Calculated properties

According to PBEsol, defect chalcopyrite ZnGa2Se4 [I-4] (-2% biaxial strain in the (001) plane) has a cell parameter a of 5.395 Å, a c lattice constant of 11.07 Å, a ρ$_{calc}$ of 5.365 g/cm³, a mean NN distance of 2.418 Å, a shortest Se–neighbor distance in the first coordination shell of 2.413 Å and a longest Se–X distance (X = first-shell neighbor) of 2.439 Å. When unstrained ZnGa2Se4 (defect chalcopyrite, I-4) is measured, the density is 5.21 g/cm³ (structure assignment uncertain). When unstrained ZnGa2Se4 (thiogallate, I-4) is measured, a = 5.496, c = 10.99 Å.

According to PBEsol, GaAl$_2$B$_2$N$_5$ [Cm] (uniaxial [001] strain of +2%) has a cell parameter a of 14.90 Å, a b-axis lattice constant of 2.857 Å, a c lattice constant of 4.267 Å, a ρ$_{calc}$ of 4.106 g/cm³, a mean NN distance of 1.691 Å and a shortest N–neighbor distance in the first coordination shell of 1.566 Å.

According to r2SCAN, Sc$_2$In$_2$GaN$_5$ [Cm] has a cell parameter a of 10.50 Å, a b-axis lattice constant of 3.200 Å, a c lattice constant of 7.826 Å, a ρ$_{calc}$ of 6.624 g/cm³, a mean NN distance of 2.209 Å and an interaxial angle β in the conventional cell of 118.9 deg.

According to PBEsol, Cs$_2$S$_3$ [Cmc2$_1$] has a cell parameter a of 7.564 Å, a b-axis lattice constant of 10.98 Å, a c lattice constant of 7.934 Å, a ρ$_{calc}$ of 3.649 g/cm³, a mean NN distance of 2.607 Å and a shortest S–neighbor distance in the first coordination shell of 2.090 Å. Experiment gives Cs2S3 (Cmc21) a = 7.712, b = 10.939, c = 8.111 Å (diffraction, on the paper's own axes) and a density of 3.47 g/cm³.

According to PBE+D3(BJ), W$_2$Mo$_2$S$_3$Se$_5$ [Pm] ((001) in-plane biaxial strain of +1.2%) has a cell parameter a of 5.656 Å, a b-axis lattice constant of 3.270 Å, a c lattice constant of 12.51 Å, a ρ$_{calc}$ of 7.540 g/cm³, a mean NN distance of 2.463 Å and a shortest W–neighbor distance in the first coordination shell of 2.406 Å.

At the PBEsol level, NbW2CN2 [Cm] shows a cell parameter a of 7.566 Å, a b-axis lattice constant of 2.897 Å, a c lattice constant of 5.777 Å, a ρ$_{calc}$ of 13.43 g/cm³, a mean NN distance of 2.168 Å and an interaxial angle β in the conventional cell of 102.2 deg.

At the PBE level, Ba$_2$ZrTiO$_6$ [P4/mmm] ((110) in-plane biaxial strain of -1%) shows a cell parameter a of 4.145 Å, a c lattice constant of 8.152 Å, a ρ$_{calc}$ of 6.043 g/cm³, a mean NN distance of 2.189 Å, a shortest Zr–neighbor distance in the first coordination shell of 2.073 Å and a longest Zr–X distance (X = first-shell neighbor) of 2.132 Å.

At the PBEsol level, lambda-MnO$_2$ shows a cell parameter a of 8.020 Å, a ρ$_{calc}$ of 4.477 g/cm³, a mean NN distance of 1.900 Å, a shortest Mn–neighbor distance in the first coordination shell of 1.900 Å and a longest Mn–X distance (X = first-shell neighbor) of 1.900 Å. Experimentally, it has a = 8.041 Å (λ (spinel type), Li removed by acid leaching). Experimentally, MnO2 (β, P42/mnm) has a density of 5.03 g/cm³.

At the PBE+D3(BJ) level, ScGaS$_3$ [P3m1] shows a cell parameter a of 3.688 Å, a c lattice constant of 8.885 Å, a ρ$_{calc}$ of 3.345 g/cm³, a mean NN distance of 2.350 Å and a longest S–X distance (X = first-shell neighbor) of 2.483 Å.

At the PBE+U level, Gd$_2$RuAg$_3$ [P6$_3$/mmc] shows a cell parameter a of 5.477 Å and a c lattice constant of 9.631 Å.

According to PBE, Na$_2$FeO$_4$ [Cmcm] has a cell parameter a of 5.903 Å, a b-axis lattice constant of 9.348 Å, a c lattice constant of 7.211 Å, a ρ$_{calc}$ of 2.768 g/cm³, a mean NN distance of 1.859 Å and a shortest Fe–neighbor distance in the first coordination shell of 1.644 Å. In experiments on it, a = 5.675, b = 9.349, c = 7.16 Å (powder, diffraction cell quoted from ICSD 50478, on the paper's own axes).

According to PBE, TaNbMo$_2$P$_4$ [Imm2] ((100) in-plane biaxial strain of -1.6%) has a cell parameter a of 3.330 Å, a b-axis lattice constant of 12.87 Å, a c lattice constant of 5.590 Å, a ρ$_{calc}$ of 8.178 g/cm³, a mean NN distance of 2.461 Å and a shortest Mo–neighbor distance in the first coordination shell of 2.445 Å.

According to PBEsol, Cs$_2$Pb$_2$Cl$_3$Br$_3$ [Pmmm] (uniaxial [010] strain of +2.4%) has a cell parameter a of 5.575 Å, a b-axis lattice constant of 6.036 Å, a c lattice constant of 11.48 Å, a ρ$_{calc}$ of 4.412 g/cm³, a mean NN distance of 3.092 Å and a shortest Cl–neighbor distance in the first coordination shell of 2.784 Å.

At the PBE+U level, Gd$_2$Ir$_5$NiC$_2$ [P4/mbm] shows a cell parameter a of 9.320 Å and a c lattice constant of 3.288 Å.

According to PBE+U, NaLi$_3$V$_4$O$_{12}$ [C2] has a cell parameter a of 11.37 Å, a b-axis lattice constant of 11.89 Å, a c lattice constant of 5.821 Å and an interaxial angle β in the conventional cell of 120.6 deg.

According to PBEsol, InGa$_2$Sb$_3$ [R3] has a cell parameter a of 7.627 Å, a c lattice constant of 21.80 Å, a ρ$_{calc}$ of 5.620 g/cm³ and a mean NN distance of 2.674 Å.

According to r2SCAN, TiCoNi$_2$Al$_2$ [Amm2] (uniaxial [010] strain of -1.6%) has a cell parameter a of 4.049 Å, a b-axis lattice constant of 3.984 Å, a c lattice constant of 9.127 Å, a ρ$_{calc}$ of 6.274 g/cm³, a mean NN distance of 2.412 Å and a shortest Ti–neighbor distance in the first coordination shell of 2.432 Å.

According to PBEsol, InAlP2 [P3m1] (+1% uniaxial strain along [1-100]) has a cell parameter a of 4.036 Å, a c lattice constant of 19.64 Å, a ρ$_{calc}$ of 3.688 g/cm³, a mean NN distance of 2.428 Å, a shortest In–neighbor distance in the first coordination shell of 2.499 Å and a longest In–X distance (X = first-shell neighbor) of 2.547 Å.

At the PBEsol level, CuFeMn2O6 [R3] shows a cell parameter a of 4.881 Å, a c lattice constant of 13.70 Å, a ρ$_{calc}$ of 5.734 g/cm³ and a mean NN distance of 1.880 Å.

At the rev-vdW-DF2 level, W$_2$SeTe$_3$ [P3m1] shows a cell parameter a of 3.485 Å, a c lattice constant of 13.86 Å, a ρ$_{calc}$ of 9.443 g/cm³, a mean NN distance of 2.681 Å, a shortest Se–neighbor distance in the first coordination shell of 2.574 Å and a longest Se–X distance (X = first-shell neighbor) of 2.574 Å.

According to PBEsol, CdHfSi$_2$O$_7$ [C2] has a cell parameter a of 6.787 Å, a b-axis lattice constant of 8.563 Å, a c lattice constant of 4.735 Å, a ρ$_{calc}$ of 5.678 g/cm³, a mean NN distance of 1.723 Å and an interaxial angle β in the conventional cell of 102.7 deg.

According to PBE, HfFe$_5$Sn$_2$Ge$_2$ [Cm] ((100) in-plane biaxial strain of +2%) has a cell parameter a of 9.036 Å, a b-axis lattice constant of 5.485 Å, a c lattice constant of 7.313 Å, a ρ$_{calc}$ of 8.348 g/cm³, a mean NN distance of 2.571 Å and a shortest Ge–neighbor distance in the first coordination shell of 2.558 Å.

At the PBEsol level, CoCuAl$_2$ [P4/mmm] shows a cell parameter a of 4.091 Å, a c lattice constant of 2.871 Å, a ρ$_{calc}$ of 6.096 g/cm³ and a mean NN distance of 2.499 Å.

According to PBE, ZrWO$_4$F$_2$ [Pmmm] has a cell parameter a of 3.911 Å, a b-axis lattice constant of 4.149 Å, a c lattice constant of 7.982 Å, a ρ$_{calc}$ of 4.834 g/cm³ and a mean NN distance of 1.939 Å.